Computed values

1. LaO2 (010) (Amm2), 3.7 Å film: HISS ionization energy 5.32 eV
2. Ta3W3C2N4 (P3m1): rev-vdW-DF2 (remark: doubtful: it includes the strain energy of another functional's geometry) energy of formation -0.80 eV/atom
3. Ba2SnBi2 (100) (P4/mbm), 8.4 Å film: PBEsol work function 2.62 eV
4. PtPd6Au2 (100) (C2/m), 8.3 Å film: LDA work function 5.24 eV
5. Y2FeGa6, (111) film, about 15 Å thick (on the ordered crystal's own axes), with In for the outermost Ga: SOGGA work function 4.27 eV
6. Ga2S3 (I41md): HSE06 calculated band gap 3.76 eV; vs measured: Ga2S3 (Cc): band gap = 3.2 eV
7. Ca5Mg (P4/mmm), neutral interstitial O atom, 24-atom cell, Ca-rich: PBEsol defect formation energy -5.44 eV
8. Ba2AgAuAs2 (11-20) (P-6m2), 4.5 Å film: r²SCAN+SOC (remark: doubtful: it includes the strain energy of another functional's geometry) surface energy 0.70 J/m2
9. Ga2Al2P3As (P3m1), neutral P on the Al site (next to 4 P), 32-atom cell, from the pure elements: HSE06 (remark: doubtful: it includes the strain energy of another functional's geometry) defect formation energy 3.39 eV
10. rutile VO2: r2SCAN volume 9.8 Å³/atom; vs measured: volume = 9.77 Å³/atom (diffraction)
11. Pd2Ge (I4/mmm), neutral Pd monovacancy, 24-atom cell, Pd-rich: r2SCAN defect formation energy 1.50 eV
12. ScAsS (P4/nmm), neutral Sc vacancy, 48-atom cell: HSE06 calculated gap between filled and empty levels 0.000 eV
13. RbTlC2O6 (R-3): DD-PBE0 calculated widest gap near the Fermi level 5.054 eV, calculated gap between filled and empty levels 5.054 eV
14. Ca2AgGaN (P21/m): vdW-DF-C09 density of states within about 0.2 eV of the Fermi level 0.323 states/eV per atom
15. ReTe2 (Pa-3), (001) surface, 13.1 Å film: PBEsol work function 4.62 eV
16. V2Mo5 (001) (C2/m), 13.6 Å film: HSE06 work function 3.70 eV